DFT results

palmierite-type V2Sr3O8, +1.5% biaxial strain in the (10-10) plane
functional: vdW-DF-cx
calculated energy gap: 3.59 eV
experimental value: unstrained V2Sr3O8 (R-3m): band gap = 3.45 eV (powder, 295 K, UV-visible diffuse reflectance)

CuSiO3 (R-3, rhombohedral)
functional: DFT-HSE06
calculated energy gap: 0.00 eV
experimental value: CuSiO3 (dehydrated dioptase, R-3): band gap = 3.52 eV (powder, 300 K, UV-VIS reflectance)

IrFeRbAs2 (I-4m2, tetragonal)
functional: DFT-HSE06
calculated energy gap: 0.00 eV

2H-NbS2 (P63/mmc, hexagonal), +2.25% shear strain between [1-100] and [0001]
functional: HSE06+D3(BJ)
calculated energy gap: 0.00 eV
experimental value: unstrained NbS2 (2H, P63/mmc): band gap = 0 eV (a metal, no gap)

SnCa2Te3 (Immm, orthorhombic), -1% uniaxial strain along [010]
functional: GLLB-SC
calculated energy gap: 1.92 eV

Zn4Se3Te (Pmm2), +5.4% shear strain between [100] and [001]
functional: SOGGA11-X
calculated energy gap: 3.85 eV

Be2TeO (P-4m2, tetragonal)
functional: DFT-HSE06
calculated energy gap: 0.00 eV

AlKCs2Cl6 (Fm-3m, cubic)
functional: MS2
calculated energy gap: 5.47 eV